DFT results

With LAK, we obtain for Hf2SiGeO8 [Imm2] an electron effective mass of 0.45 mₑ. With PET-OMAD-S (machine-learned potential), we obtain for MoAs [I4₁md, No. 109] a B_0 of 189 GPa. Calculations on ordered Ge₁.₅Si₁.₅N₄ [Imm2, No. 44] with r2SCAN yield a longest N–X distance (X = first-shell neighbor) of 1.993 Å. Calculations on Al₄P₂AsSb [Pmm2, No. 25] (uniaxial strain ε = +1.5% along [001]) with SevenNet-0 (machine-learned potential) yield an E_strain of 1.090 meV atom⁻¹ and a uniaxial stress (tension positive) of 1.011 GPa. With r2SCAN, we obtain for Zn₂SrPAs [P4mm, No. 99] a volume per atom of 24.0 Å³/atom. Calculations on ordered Hf₀.₂₅Zr₀.₇₅S₂ [P1, No. 1] with PBE yield a calculated E_g (direct) of 1.069 eV. With PBEsol, we obtain for Cu2NiSn [Amm2] (-1.2% uniaxial strain along [010]) a volume per atom of 13.2 Å³/atom. Measurements on unstrained Cu2NiSn (Fm-3m) find a volume of 13.26 Å³/atom (diffraction). With WC, we obtain for ordered W₀.₅Mo₀.₅N [Pmc2₁, No. 26] a density of electronic states g(E) within roughly 0.2 eV on either side of the Fermi level of 0.412 states/eV per atom. Calculations on Fe₄Ir₄La₃B₆ [Fmm2, No. 42] with r2SCAN (remark: doubtful: it includes the strain energy of another functional's geometry) yield an E_form of -0.47 eV/atom. With TPSS, we obtain for NiCu3Al4 [Pmmm] (+3.6% uniaxial strain along [100]) (remark: doubtful: the k-mesh, or the interpolation on it, may be too coarse) a density of electronic states g(E) within roughly 0.2 eV on either side of the Fermi level of 0.210 states/eV per atom. With MACE-MPA-0 (machine-learned potential), we obtain for Pd₄GeGa [P6̄m2, No. 187] an E_form of -0.51 eV/atom. Calculations on Pb4SnSe5 [I4/mmm] (-0.8% uniaxial strain along [001]) with PET-OMAD-S (machine-learned potential) yield a volume per atom of 27.8 Å³/atom. With AM05, we obtain for InMg [P4/mmm, No. 123] a density of electronic states g(E) within roughly 0.2 eV on either side of the Fermi level of 0.391 states/eV per atom and a ⟨v_F⟩ of 13.15 10⁵ m/s. Calculations on AgLa [Pm3̄m, No. 221] with LDA (remark: without LO-TO splitting) yield a highest Γ-point phonon frequency of 108 1/cm. With PET-OMAD-S (machine-learned potential), we obtain for PtTi₆ZrSi₈ [Pm, No. 6] (under 5 GPa pressure) a volume per atom of 14.4 Å³/atom. Calculations on SnSrO₃ [Pm3̄m, No. 221] (keeping the BaSnO₃ lattice) with PBE yield an avg. NN distance r_NN of 2.264 Å and an average distance from the Sr site to its 12 nearest neighbors of 2.957 Å. Calculations on BiSb [R3m, No. 160] with r2SCAN (remark: without LO-TO splitting) yield a highest Γ-point phonon frequency of 135 1/cm. With r2SCAN, we obtain for SnPbSTe [Pmm2, No. 25] a volume per atom of 31.2 Å³/atom. Calculations on ordered Hf₀.₅Zr₀.₅O₂ [Pc, No. 7] (uniaxial strain ε = +1% along [100]) with MACE-MPA-0+D3(BJ) (machine-learned potential) yield an E_strain of 0.743 meV atom⁻¹ and a uniaxial stress (tension positive) of 2.062 GPa. Calculations on In₃Zn₂RhCe [P4̄m2, No. 115] with PBEsol yield a magnetization M of 0.08 Bohr magnetons per atom. Calculations on Pt₃MgCaO₈ [R3m, No. 160] with LDA (remark: doubtful) yield a m_h* (harmonic average over directions) of 4.687 mₑ. Calculations on ordered KCl₀.₅Br₀.₅ [R3̄m, No. 166] (under biaxial strain of +0.5% in the (0001) plane) with MACE-MPA-0 (machine-learned potential) yield a volume per atom of 35.3 Å³/atom. Calculations on ordered In₀.₇₅Ga₀.₂₅P [Cm, No. 8] (+1% strain along [001], no Poisson relaxation) with r2SCAN yield a calculated bandgap of 0.95 eV. In the lab, In0.75Ga0.25P (P63mc) shows a band gap of 1.6 eV (nanostructure, 10 K, photoluminescence assigned to band-to-band emission). With PBEsol, we obtain for HfSi₄C₃Ge₂ [P3m1, No. 156] an E_form of -0.03 eV/atom. With PBEsol, we obtain for AlAg [R3̄m, No. 166] (under biaxial strain of -1.2% in the (0001) plane) a density of electronic states g(E) within roughly 0.2 eV on either side of the Fermi level of 0.309 states/eV per atom, a ⟨v_F⟩ of 9.752 10⁵ m/s, an E_strain of 2.768 meV atom⁻¹ and an average in-plane stress (tensile positive) of -2.301 GPa. Calculations on YIn4N5 [I4/m] (+1.5% biaxial strain in the (001) plane, other dimensions held) with mBJ yield an electron effective mass of 0.16 mₑ. With PBEsol, we obtain for WMoO6 [P4cc] an a-axis lattice constant of 5.200 Å, a lattice constant c of 7.974 Å, a crystallographic density D_x of 5.789 g/cm³, an avg. NN distance r_NN of 1.812 Å and a longest W–X distance (X = first-shell neighbor) of 1.896 Å. With LDA, we obtain for NaWO3 [Pm-3m] a volume per atom of 11.3 Å³/atom. As measured, NaWO3 (Pm-3m) has a volume of 11.41 Å³/atom (diffraction). With PET-OMAD-S (machine-learned potential), we obtain for HgBaAs [P6₃/mmc, No. 194] a volume per atom of 29.5 Å³/atom. With PET-OMat-S (machine-learned potential), we obtain for K3NaCr2O8 [P-3m1] (at 6 GPa) a volume per atom of 14.4 Å³/atom. In the lab, K3NaCr2O8 (P-3m1) at ambient pressure shows a volume of 15.97 Å³/atom (diffraction). Calculations on Hg4SSe3 [Pm] with Stillinger-Weber (force field) yield a volume per atom of 27.3 Å³/atom. Calculations on Al₂NP [R3m, No. 160] with MACE-MPA-0 (machine-learned potential) (remark: without LO-TO splitting) yield a highest Γ-point phonon frequency of 638 1/cm.